Computed values

crystal  symmetry  case  functional  mean atomic volume [Å^3/atom]  experimental value
triclinic ZnNi₈Co₃(PO₄)₈  P1, triclinic  -  r2SCAN+U  10.9  -
rhombohedral BiScTe₃  R3m, rhombohedral  -  HSE06+D3  29.9  -
orthorhombic Sr₃Zr₂O₇  Cmc2₁, orthorhombic  -  DFT-r2SCAN  14.8  -
calcite-type aluminium orthoborate  R-3c, rhombohedral  -  DFT-HSE06  7.9  volume 7.91 Å³/atom (diffraction)
orthorhombic MnAl₃  Pnma, orthorhombic  no spin  DFT-r2SCAN  14.5  -
monoclinic Sm₂W₂C₃  C2/m, monoclinic  -  DFT-r2SCAN  15.4  -
hexagonal Zr₃Nb₂Ga₃  P6₃/mcm, hexagonal  -  DFT-r2SCAN  18.9  -
tetragonal CdAl₂GeN₄  I-42m, tetragonal  -  DFT-r2SCAN  11.7  -
rhombohedral CaBi₂Te₄  R-3m, rhombohedral  -  r2SCAN+rVV10  34.5  -
monoclinic MoAs₂Te₂O₁₀  C2/c, monoclinic  -  r2SCAN+rVV10  15.1  -
half-Heusler yttrium palladium bismuthide  -  -  DFT-r2SCAN  24.9  -
cubic Ni₃Cu  Pm-3m, cubic  -  DFT-r2SCAN  10.7  -
orthorhombic Hf₃Zn₁₁  Immm, orthorhombic  -  DFT-r2SCAN  15.5  -
triclinic Sc₇HfW₁₂O₄₈  P1, triclinic  -  DFT-r2SCAN  18.5  -
Ba3SrO4  Pm-3m  -  DFT-r2SCAN  20.4  -
rhombohedral MgSb₂Te₄  R-3m, rhombohedral  -  r2SCAN+rVV10  31.3  -